formula & space group & case & method & remark & maximum zone-center phonon frequency (no LO-TO splitting) [cm⁻¹] & experiment \\
\hline
Li₂NiAlO₄ & C2/m & - & SevenNet-l3i5 (machine-learned potential) & without LO-TO splitting & 583 & - \\
GaAl₅P₃As₃ & P3m1 & -2% (0001) biaxial strain & DFT (r2SCAN) & without LO-TO splitting & 475 & - \\
wurtzite SnC & - & - & DFT (PBEsol) & without LO-TO splitting & 636 & - \\
cubic SrHfO₃ & Pm3̄m & - & DFT (PBE) & without LO-TO splitting & 567 & - \\
ordered MgS₀.₅Se₀.₅ & P4/mmm & uniaxial [110] strain of -1.5% & DFT (r2SCAN) & without LO-TO splitting & 270 & - \\
ordered Ge₀.₂₅Si₀.₇₅O₂ & Immm & +2.25% [010]/[100] shear strain & PET-OMat-S (machine-learned potential) & without LO-TO splitting & 877 & - \\
Sr2LuIn & Fm-3m & - & DFT (PBEsol) & without LO-TO splitting & 117 & - \\
GaAlN2 & P3m1 & +1.5% biaxial strain in the (0001) plane & PET-MAD-S 1.6 (machine-learned potential) & without LO-TO splitting & 705 & - \\
HfTaCrN₃ & Imm2 & - & SevenNet-0 (machine-learned potential) & without LO-TO splitting & 487 & - \\
Se & P3₁21 & - & DFT (PBEsol) & without LO-TO splitting & 201 & highest zone-centre phonon = 237 cm⁻¹ (trigonal selenium, single crystal, A1, Raman) \\
Hf₃Mo₂CrN₆ & P3m1 & - & SevenNet-l3i5 (machine-learned potential) & not the ground state; without LO-TO splitting & 574 & - \\
YCd₄PO₄ & P4/mmm & - & SevenNet-l3i5 (machine-learned potential) & without LO-TO splitting & 429 & - \\
Sr₂YNbO₆ & P4/mmm & - & SevenNet-l3i5 (machine-learned potential) & without LO-TO splitting & 789 & - \\
ZnSiN₂ & R3̄m & -3% biaxial strain in (0001), no Poisson relaxation & DFT (PBE) & without LO-TO splitting & 759 & - \\
Ba2TiSnO6 & Fm-3m & - & DFT-LDA & without LO-TO splitting & 766 & - \\
zinc blende HgSe & F4̄3m & +2.4% biaxial strain in (111), no Poisson relaxation & DFT (r2SCAN) & without LO-TO splitting & 104 & unstrained HgSe (F-43m): highest zone-centre phonon = 133 cm⁻¹ (90 K, Raman scattering) \\
Zn₃S₂Se & Imm2 & -1% (010) biaxial strain & DFT (PBEsol) & without LO-TO splitting & 330 & - \\
CdRuPAs & R3m & - & PET-OMAD-S (machine-learned potential) & without LO-TO splitting & 438 & - \\
rock-salt VC & Fm-3m & - & DFT (PBEsol) & without LO-TO splitting & 571 & - \\
wurtzite CdTe & P63mc & -0.5% biaxial strain in the (0001) plane & SevenNet-0 (machine-learned potential) & without LO-TO splitting & 129 & unstrained CdTe (F-43m): highest zone-centre phonon = 141 cm⁻¹ (Raman scattering) \\
ordered Ge₀.₁₂₅Si₀.₈₇₅ & Pmm2 & under an applied pressure of 3 GPa & PET-OMat-S (machine-learned potential) & without LO-TO splitting & 514 & - \\
LuSi₂ & P6/mmm & +1.5% biaxial strain in (0001), no Poisson relaxation & DFT (PBE) & without LO-TO splitting & 367 & - \\
antifluorite Li₂O & - & -2% (111) biaxial strain & LAK & doubtful: the cell isn't fully relaxed; without LO-TO splitting & 638 & unstrained Li2O (antifluorite, Fm-3m): highest zone-centre phonon = 520 cm⁻¹ (powder, Raman spectroscopy) \\
ordered Mg₀.₂Zn₀.₈O & R3̄m & - & MACE-MPA-0 (machine-learned potential) & without LO-TO splitting & 531 & - \\